Crystal	Symmetry	Case	Theory	Remark	Result	measured
FeCuCaF$_{6}$	P$\bar{3}$1c, No. 163	-	PBE+U	-	lattice constant a 5.409 Å; lattice constant c 9.829 Å	-
Al$_{3}$CoPtIr	P4mm, No. 99	-	GGA-PBEsol	-	lattice constant a 2.867 Å; lattice constant c 9.518 Å; density 11.19 g/cm³; mean distance to the nearest neighbour 2.539 Å; shortest distance from Ir to its first shell of neighbours 2.583 Å; longest distance from Ir to its first shell of neighbours 3.029 Å	-
W$_{2}$NbTa$_{2}$C$_{5}$	C2/m, No. 12	uniaxially strained by -0.75% along [001]	r²SCAN	-	lattice constant a 10.41 Å; lattice constant b 3.133 Å; lattice constant c 7.608 Å; density 13.50 g/cm³; mean distance to the nearest neighbour 2.178 Å; shortest distance from W to its first shell of neighbours 2.143 Å	-
NbSrO$_{2}$Se	P4/mmm, No. 123	at a pressure of 10 GPa	LDA	-	lattice constant a 3.973 Å; lattice constant c 4.938 Å; density 6.208 g/cm³; mean distance to the nearest neighbour 2.248 Å; shortest distance from Nb to its first shell of neighbours 1.987 Å; longest distance from Nb to its first shell of neighbours 1.987 Å	-
Zr2NbRu3Si3	Amm2	-2% uniaxial strain along [010]	GGA-PBEsol	-	lattice constant a 3.722 Å; lattice constant b 10.99 Å; lattice constant c 6.636 Å; density 8.104 g/cm³; mean distance to the nearest neighbour 2.532 Å; shortest distance from Zr to its first shell of neighbours 2.723 Å	-
AlGaW$_{6}$	Pm$\bar{3}$, No. 200	-	GGA-PBEsol	-	lattice constant a 4.955 Å; density 16.38 g/cm³; mean distance to the nearest neighbour 2.548 Å; shortest distance from Ga to its first shell of neighbours 2.770 Å; longest distance from Ga to its first shell of neighbours 2.770 Å	-
ZnHgSe$_{2}$	R3m, No. 160	-	GGA-PBE	-	lattice constant a 4.228 Å; lattice constant c 20.90 Å; density 6.526 g/cm³; mean distance to the nearest neighbour 2.540 Å; shortest distance from Hg to its first shell of neighbours 2.672 Å; longest distance from Hg to its first shell of neighbours 2.679 Å	-
ScHfMo2Ga2	Amm2	+3% uniaxial strain along [010]	GGA-PBEsol	-	lattice constant a 8.610 Å; lattice constant b 5.388 Å; lattice constant c 8.976 Å; density 8.850 g/cm³; mean distance to the nearest neighbour 2.716 Å; shortest distance from Mo to its first shell of neighbours 2.539 Å	-
SnTiBa$_{2}$O$_{6}$	P4/mmm, No. 123	at a pressure of 4 GPa	GGA-PBEsol	-	lattice constant a 4.036 Å; lattice constant c 8.037 Å; density 6.815 g/cm³; mean distance to the nearest neighbour 2.150 Å; mean distance from the Sn site to its 6 nearest neighbours 2.040 Å	-
NiSc$_{3}$Si$_{3}$	C2/m, No. 12	-	GGA-PBE	-	lattice constant a 9.831 Å; lattice constant b 3.981 Å; lattice constant c 12.81 Å; β of the conventional cell 110.3 °	-
NiAgCo	P3m1, No. 156	-	GGA-PBEsol	doubtful	lattice constant a 2.623 Å; lattice constant c 6.366 Å; density 9.870 g/cm³; mean distance to the nearest neighbour 2.464 Å	-
SrMn2B2O6	I-42m	-	PBE+U	-	lattice constant a 9.381 Å; lattice constant c 6.993 Å	-
Pb3ZrTi2O9	P4mm	-	GGA-PBEsol	-	lattice constant a 3.953 Å; lattice constant c 12.59 Å; density 8.036 g/cm³; mean distance to the nearest neighbour 2.044 Å; shortest distance from Pb to its first shell of neighbours 2.492 Å; longest distance from Pb to its first shell of neighbours 2.828 Å	-
SnSi$_{2}$CGe$_{2}$	Imm2, No. 44	-1% equibiaxial strain in (001)	GGA-PBEsol	-	lattice constant a 3.577 Å; lattice constant b 3.799 Å; lattice constant c 16.59 Å; density 4.891 g/cm³; mean distance to the nearest neighbour 2.216 Å; shortest distance from C to its first shell of neighbours 2.017 Å	-
TiRu3Al6	Amm2	-	r²SCAN	-	lattice constant a 4.354 Å; lattice constant b 4.352 Å; lattice constant c 14.86 Å; density 6.048 g/cm³; mean distance to the nearest neighbour 2.567 Å; shortest distance from Ti to its first shell of neighbours 2.660 Å	-
ReMoTe$_{4}$	C2/m, No. 12	uniaxially strained by +1.2% along [010]	rev-vdW-DF2	-	lattice constant a 29.15 Å; lattice constant b 3.459 Å; lattice constant c 6.172 Å; density 8.623 g/cm³; mean distance to the nearest neighbour 2.703 Å; shortest distance from Re to its first shell of neighbours 2.663 Å	-
VMo4Si10	I4/mmm	at 7.5 GPa	GGA-PBEsol	-	lattice constant a 3.135 Å; lattice constant c 38.69 Å; density 6.248 g/cm³; mean distance to the nearest neighbour 2.538 Å; shortest distance from V to its first shell of neighbours 2.521 Å; longest distance from V to its first shell of neighbours 2.534 Å	-
ZnSr$_{2}$N$_{2}$	I4/mmm, No. 139	-	GGA-PBEsol	-	lattice constant a 3.817 Å; lattice constant c 12.69 Å; density 4.827 g/cm³; mean distance to the nearest neighbour 2.097 Å; shortest distance from Zn to its first shell of neighbours 1.820 Å; longest distance from Zn to its first shell of neighbours 1.820 Å	a = 3.857, c = 12.935 Å (diffraction)
CoSc$_{3}$C$_{4}$	Immm, No. 71	uniaxially strained by -2% along [100]	r²SCAN	-	lattice constant a 3.372 Å; lattice constant b 4.346 Å; lattice constant c 11.99 Å; density 4.570 g/cm³; mean distance to the nearest neighbour 1.867 Å; shortest distance from Sc to its first shell of neighbours 2.352 Å	CoSc3C4 (Immm): a = 3.393, b = 4.369, c = 11.985 Å (293 K, diffraction, on the paper's own axes)
scheelite-type potassium tetraoxotechnetate(VII)	-	at a pressure of 3 GPa	GGA-PBE	-	lattice constant a 5.572 Å; lattice constant c 12.56 Å; density 3.423 g/cm³; mean distance to the nearest neighbour 1.893 Å; shortest distance from K to its first shell of neighbours 2.738 Å; longest distance from K to its first shell of neighbours 2.790 Å	KTcO4 (I41/a) at ambient pressure: a = 5.647, c = 12.91 Å
FeBiLaScO$_{6}$	R3, No. 146	-	GGA-PBEsol	-	lattice constant a 5.657 Å; lattice constant c 13.83 Å; density 7.078 g/cm³; mean distance to the nearest neighbour 2.073 Å	-
MoW$_{3}$S$_{8}$	P$\bar{6}$m2, No. 187	-	PBE+D3(BJ)	-	lattice constant a 3.152 Å; lattice constant c 24.23 Å; density 7.199 g/cm³; mean distance to the nearest neighbour 2.405 Å; shortest distance from Mo to its first shell of neighbours 2.399 Å; longest distance from Mo to its first shell of neighbours 2.399 Å	-
tungsten monocarbide (WC)	Cmcm, No. 63	uniaxially strained by -2.4% along [100]	GGA-PBEsol	-	lattice constant a 2.951 Å; lattice constant b 9.877 Å; lattice constant c 2.998 Å; density 14.89 g/cm³; mean distance to the nearest neighbour 2.112 Å; shortest distance from C to its first shell of neighbours 2.112 Å	unstrained WC (hexagonal, P-6m2): density 15.77 g/cm³ (X-ray density)
MoWSe$_{2}$Te$_{2}$	P$\bar{6}$m2, No. 187	-	rev-vdW-DF2	-	lattice constant a 3.418 Å; lattice constant c 13.55 Å; density 8.395 g/cm³; mean distance to the nearest neighbour 2.643 Å; shortest distance from W to its first shell of neighbours 2.719 Å; longest distance from W to its first shell of neighbours 2.719 Å	-
BiCd$_{2}$Ba$_{2}$AsF$_{2}$	P4mm, No. 99	+0.5% equibiaxial strain in (001)	GGA-PBE	-	lattice constant a 4.599 Å; lattice constant c 9.804 Å; density 6.579 g/cm³; mean distance to the nearest neighbour 2.790 Å; shortest distance from Bi to its first shell of neighbours 3.008 Å; longest distance from Bi to its first shell of neighbours 3.008 Å	-
Pt$_{6}$NbSi$_{6}$	P6/mmm, No. 191	at a pressure of 10 GPa	GGA-PBEsol	-	lattice constant a 5.325 Å; lattice constant c 7.639 Å; density 12.67 g/cm³; mean distance to the nearest neighbour 2.456 Å; mean distance from the Nb site to its 2 nearest neighbours 2.610 Å	-
MgZr2O5	Cmcm	+0.75% biaxial strain in the (001) plane	GGA-PBEsol	-	lattice constant a 3.994 Å; lattice constant b 10.43 Å; lattice constant c 10.37 Å; density 4.407 g/cm³; mean distance to the nearest neighbour 2.033 Å; shortest distance from Mg to its first shell of neighbours 2.016 Å	-
Sn4GeSi3	Pm	-3% uniaxial strain along [010]	GGA-PBE	-	lattice constant a 7.543 Å; lattice constant b 4.160 Å; lattice constant c 7.586 Å; density 4.689 g/cm³; mean distance to the nearest neighbour 2.557 Å; shortest distance from Si to its first shell of neighbours 2.440 Å	-
α-gallia	-	-	GGA-PBE	-	lattice constant a 5.066 Å; lattice constant c 13.64 Å; density 6.159 g/cm³; mean distance to the nearest neighbour 1.955 Å	a = 4.98, c = 13.49 Å (corundum type), density 6.44 g/cm³ (corundum, calculated from unit cell)
Ga$_{5}$N$_{2}$P$_{2}$As	R3m, No. 160	uniaxially strained by +2% along [0001]	GGA-PBE	-	lattice constant a 3.654 Å; lattice constant c 46.33 Å; density 4.774 g/cm³; mean distance to the nearest neighbour 2.160 Å; shortest distance from Ga to its first shell of neighbours 1.964 Å; longest distance from Ga to its first shell of neighbours 2.507 Å	-
T′-phase praseodymium cuprate	-	-1% equibiaxial strain in (001)	GGA-PBE	-	lattice constant a 3.931 Å; lattice constant c 11.99 Å; density 7.337 g/cm³; mean distance to the nearest neighbour 2.175 Å; shortest distance from Cu to its first shell of neighbours 1.965 Å; longest distance from Cu to its first shell of neighbours 1.965 Å	unstrained Pr2CuO4 (I4/mmm): a = 3.962, c = 12.236 Å (293 K, neutron powder diffraction)
AlGaCo$_{2}$	P4/mmm, No. 123	-	GGA-PBEsol	-	lattice constant a 2.836 Å; lattice constant c 5.643 Å; density 7.853 g/cm³; mean distance to the nearest neighbour 2.451 Å; shortest distance from Ga to its first shell of neighbours 2.449 Å; longest distance from Ga to its first shell of neighbours 2.449 Å	-